DFT results

With r2SCAN+rVV10, we obtain for zirconium monochloride (space group R-3m) a calculated band gap of 0.00 eV.
With r2SCAN+rVV10, we obtain for zinc thiogallate (space group P-42m) a calculated band gap of 2.58 eV.
With HSE06, we obtain for Cu15Mg8Ge8NbTe32 (space group I-4) a calculated band gap of 0.00 eV.
Calculations on PtCd7Hg8Te8Se8 (space group P1) with HSE06 yield a calculated band gap of 0.61 eV.
Calculations on ordered Mg0.8Hg0.2S (space group I-4) with HSE06 yield a calculated band gap of 3.42 eV.
Calculations on Nb15TaSr24O64 (space group R3m) with r2SCAN yield a calculated band gap of 4.95 eV.
With r2SCANh, we obtain for Be7Cd8SnGe16P32 (space group C2) (no spin) a calculated band gap of 0.30 eV.
With HSE06, we obtain for ScCa15Sr8Sb16 (space group Cm) a calculated band gap of 0.53 eV.
With r2SCAN, we obtain for NiZr15Si16 (space group Cm) a calculated band gap of 0.00 eV.
With HSEsol, we obtain for Be16Hg15MgTe32 (space group I-4) a calculated band gap of 1.96 eV.
With DD-r2SCANH with spin-orbit coupling, we obtain for Sr2HfO4 (space group P42/ncm) a calculated band gap of 6.69 eV.
Calculations on manganese mononitride (space group R3m) with HSE06 yield a calculated band gap of 0.00 eV.
With HSE06, we obtain for HfBa2O4 (space group I4/mmm) a calculated band gap of 4.85 eV.
With r2SCANh, we obtain for Sn7TiZn8Cu16S32 (space group Cm) a calculated band gap of 1.35 eV.
With DD-r2SCANH with spin-orbit coupling, we obtain for ordered Mg0.2Cd0.8O (space group I-4) a calculated band gap of 2.07 eV.
Calculations on W2PbTl2O8 (space group R-3m) with HSE06 yield a calculated band gap of 4.47 eV.
Calculations on BaGeF6 (space group R-3m) with r2SCAN+U yield a calculated band gap of 7.07 eV.
With HSE06, we obtain for V15Zn24BiO64 (space group Cm) a calculated band gap of 2.93 eV.
Calculations on NaAsS2 (space group P21/c) with r2SCAN+rVV10 yield a calculated band gap of 1.53 eV. Measurements on it find a band gap of 2.23 eV.
Calculations on tetragonal strontium stannate (space group I4/mcm) with G0W0 with spin-orbit coupling yield a calculated band gap of 4.13 eV. Measurements on SrSnO3 (Pnma) find an optical gap of 3.88 eV (298 K, direct allowed transition, undoped, UV-visible absorption).
With r2SCAN, we obtain for orthorhombic perovskite barium plutonate a calculated band gap of 0.78 eV.
With r2SCAN, we obtain for Ni4Ti3Sb4 (space group I-42m) a calculated band gap of 0.72 eV.
With HSE06, we obtain for MgZn3S4 (space group P-43m) a calculated band gap of 3.57 eV. In experiments on Zn0.75Mg0.25S (alloy, P63mc), the band gap is 3.95 eV (film, 300 K, optical transmission).
Calculations on Ta3YN6 (space group Pnma) with r2SCAN yield a calculated band gap of 1.28 eV.